## C20H20F4N8O10 (space group P-1, No. 2)
r2SCAN+rVV10 results
mean atomic volume: 9.1 Å^3/atom

## NaI·H2O (space group Pmma, No. 51)
r2SCAN+rVV10 results
mean atomic volume: 18.3 Å^3/atom

## Yb4Bi3 (space group I-43d, No. 220)
r2SCAN+rVV10 results
mean atomic volume: 29.9 Å^3/atom

## KBa4Np3O12 (space group Im-3m, No. 229)
r2SCAN results
mean atomic volume: 17.3 Å^3/atom

## ScZrZn6 (space group Amm2, No. 38)
r2SCAN results
mean atomic volume: 16.0 Å^3/atom

## RhIr2Pt6 (space group Fmmm)
r2SCAN results
mean atomic volume: 14.9 Å^3/atom

## Cs3PaU2O9 (space group P-3m1)
r2SCAN results
mean atomic volume: 17.0 Å^3/atom

## CuSbSe2 (space group Cm)
r2SCAN+rVV10 results
mean atomic volume: 26.3 Å^3/atom

## LiZn2GaSe4 (space group I-42m)
r2SCAN results
mean atomic volume: 22.9 Å^3/atom

## Pb3O2(SO4) (space group P21/m)
r2SCAN+rVV10 results
mean atomic volume: 16.0 Å^3/atom
experiment: volume = 16.23 Å³/atom (diffraction)

## Ba4As (space group Fdd2, No. 43)
r2SCAN+rVV10 results
mean atomic volume: 55.3 Å^3/atom

## SrCe3Ti4O12 (space group Pm, No. 6)
r2SCAN+U results
mean atomic volume: 12.3 Å^3/atom

## NbCoRhPd (space group Pmmm, No. 47)
r2SCAN results
mean atomic volume: 14.1 Å^3/atom

## ordered Sr0.5Ca0.5ZrO3 (space group Cmmm, No. 65)
r2SCAN results
mean atomic volume: 13.6 Å^3/atom

## NaPbAs (space group P63mc, No. 186)
r2SCAN+rVV10 results
mean atomic volume: 27.9 Å^3/atom

## La6SiTe5 (space group C2/m, No. 12)
r2SCAN+rVV10 results
mean atomic volume: 33.3 Å^3/atom